At the r²SCAN level, Ba$_2$PbHfO$_6$ (P4/mmm, tetragonal) (remark: doubtful) shows an effective mass of electrons of 0.28 m0. According to HSE06@PBE, Zn6SeTe5 (P3m1) (-1% uniaxial strain along [1-100]) has a computed smallest valence-to-conduction band gap at the same k-point of 1.506 eV. At the PBE level, Ta2Tc3Fe (P63/mmc) shows an E$_{form}$ of -0.16 eV per atom. At the PBE+D3(BJ) level, SnPtS$_4$ (P2/m, monoclinic) shows an effective mass of electrons of 0.48 m0. According to PET-MAD-S 1.6 (machine-learned potential), ZrTi$_2$VC$_4$ (Pmmm, orthorhombic) (-3.6% biaxial strain in (001), no Poisson relaxation) has an E$_{strained}$ − E$_{unstrained}$ of 56.09 meV/atom and an average in-plane stress (tensile positive) of -25.51 GPa. At the PBEsol level, an atomically thin sheet of Zr$_2$SSe$_3$ (with the lattice vectors of Mo$_2$SSe$_3$) shows a mean nearest-neighbour distance of 2.510 angstrom, a thickness t measured between outermost atomic centres of 3.741 angstrom and a Zr-site bond length averaged over the 6 nearest neighbours of 2.609 angstrom. At the rigid-ion Morse (force field) level, SrCaZrTiO6 (I-4) (+2% uniaxial strain along [100]) shows an E$_{strained}$ − E$_{unstrained}$ of 3.180 meV/atom and an axial stress under uniaxial loading (tensile positive) of 4.012 GPa. According to r²SCAN, Al$_4$N$_3$P (Amm2, orthorhombic) has a computed energy gap of 0.00 eV. According to r²SCAN, PtAs2 (Pa-3) has an incompressibility of 151 GPa. In the lab, it shows a bulk modulus of 224 GPa (cubic pyrite, powder, synchrotron X-ray diffraction in diamond anvil cell). At the PBE level, Ta2W3N5 (P-6m2) (+0.8% biaxial strain in the (0001) plane) shows a lattice parameter a of 2.932 angstrom, a lattice parameter c of 14.41 angstrom, a density of 15.23 g cm⁻³, a mean nearest-neighbour distance of 2.212 angstrom, a shortest Ta–neighbor distance in the first coordination shell of 2.225 angstrom and a longest Ta–neighbour distance in the first coordination sphere of 2.232 angstrom. At the PBE level, an atomically thin sheet of SnSe$_2$ (tin diselenide) shows an electron affinity χ of 5.63 eV. At the PBEsol level, CeGa$_2$ (P6/mmm, hexagonal) shows an average Fermi velocity of 1.083 10⁵ m/s and a largest on-site spin moment of 0.449 μB.